First-principles data

Q: What does PET-OMat-S (machine-learned potential) give for hexagonal Cd₃Y₃AgCuZn (space group P6̄)?
A: The elastic constant C44 is 39.53 GPa, the Poisson's ratio (Hill average) is 0.323, the longitudinal speed of sound in a polycrystal is 3.866 km/s, the transverse speed of sound in a polycrystal is 1.978 km/s and the elastic Debye temperature is 234.6 K.

Task: estimate the TPSS result for orthorhombic IrB₂ (space group Pmmn).
Answer: density of states within about 0.2 eV of the Fermi level 0.289 states/eV per atom

Q: What does GGA-PBEsol give for Cu4Co8Sn3Si (space group R-3m) (at 4 GPa)?
A: The net moment is 0.02 μB per atom.

Q: What does HLE16 give for monoclinic TeAsI (space group P2₁/m) (under biaxial strain of +2.4% in the (100) plane, other dimensions fixed)?
A: The hole mass (harmonic mean over directions) is 2.535 m_e.

Task: estimate the HSE result for hexagonal Ti₃IrPdIn₃ (space group P6̄).
Answer: density of states within about 0.2 eV of the Fermi level 0.386 states/eV per atom

Task: estimate the PET-OMat-S (machine-learned potential) result for cubic Ca₂ZnSi (space group Fm3̄m).
Answer: bulk modulus 39 GPa

Q: What does r²SCAN give for FeB4 (space group Pnnm) (+3% biaxial strain in the (001) plane)?
A: The volume is 7.4 Å³ per atom.
Measurements on unstrained FeB4 (Pnnm) find a volume of 7.28 Å³/atom (diffraction).

Q: What does HSE give for MnFe3 (space group Pmma) (remark: doubtful: it includes the strain energy of another functional's geometry)?
A: The energy relative to the Fm-3m order is -4.571 meV/atom.

Q: What does MACE-MPA-0 (machine-learned potential) give for C15 RbBi₂?
A: The shear modulus (Hill average) is 9.18 GPa, the Young's modulus (Hill average) is 24.93 GPa, the elastic constant C11 is 40.67 GPa, the elastic constant C12 is 23.42 GPa, the elastic constant C44 is 9.57 GPa and the Poisson's ratio (Hill average) is 0.358.

Task: estimate the AM05 result for hexagonal CaYSe₂ (space group P6₃/mmc).
Answer: energy of formation -1.93 eV per atom

Task: estimate the N12 result for trigonal MnBi₂O₆ (space group P3̄1m) (remark: not the ground state).
Answer: volume 12.3 Å³ per atom

Q: What does r²SCAN+rVV10 give for SnTiMoSe6 (space group P3m1)?
A: The density of states within about 0.2 eV of the Fermi level is 0.255 states/eV per atom.

Task: estimate the GGA-PBEsol result for monoclinic ordered Hf₀.₅Zr₀.₅O₂ (space group P2₁/c).
Answer: volume 12.5 Å³ per atom

Task: estimate the PET-OMat-S+D3(BJ) (machine-learned potential) result for trigonal In₇GaSe₄S₄ (space group P3m1) (uniaxial [0001] strain of +0.75%).
Answer: volume 27.4 Å³ per atom

Q: What does DFT-LDA give for tetragonal PtAuNiGa (space group P4/nmm)?
A: The density of states within about 0.2 eV of the Fermi level is 0.442 states/eV per atom.

Task: estimate the PET-OMat-S (machine-learned potential) result for TiNbMo3Al3 (space group Pmm2).
Answer: volume 15.9 Å³ per atom

Task: estimate the r²SCAN result for rhombohedral BaNbSb₂ (space group R3̄m).
Answer: density 6.528 g/cm³, mean distance to the nearest neighbour 3.010 Å, lattice constant a 4.183 Å, lattice constant c 23.85 Å and mean distance from the Sb site to its 3 nearest neighbours 2.874 Å

Q: What does r²SCAN give for monoclinic Hf₈Ni₄As₃P (space group Cm) (under biaxial strain of +1.5% in the (001) plane, other dimensions fixed)?
A: The density of states within about 0.4 eV of the Fermi level is 0.607 states/eV per atom, the energy relative to the unstrained cell is 9.285 meV/atom and the mean in-plane stress, positive in tension is 5.614 GPa.

Q: What does EAM (force field) give for tetragonal Fe₃Pt₁₂Al (space group P4/mmm) (biaxial ε_∥ = +0.75%, (001) plane)?
A: The volume is 14.2 Å³ per atom.

Q: What does r²SCAN+rVV10 give for CoBr3 (space group C2/m)?
A: The volume is 24.1 Å³ per atom.

Q: What does vdW-DF-C09 give for MoAu7 (space group P-6m2)?
A: The calculated band gap is 0.00 eV.

Q: What does GGA-PBEsol give for triclinic Ba₂MnN₃ (space group P1̄)?
A: The volume is 17.0 Å³ per atom.

Task: estimate the GGA-PBEsol result for beta-B₂O₃ (remark: without LO-TO splitting).
Answer: top optical phonon 1246 cm⁻¹

Q: What does HSE give for tetragonal Fe₃GaCd₂ (space group P4/mmm) (remark: doubtful: it includes the strain energy of another functional's geometry)?
A: The energy of formation is 0.18 eV per atom.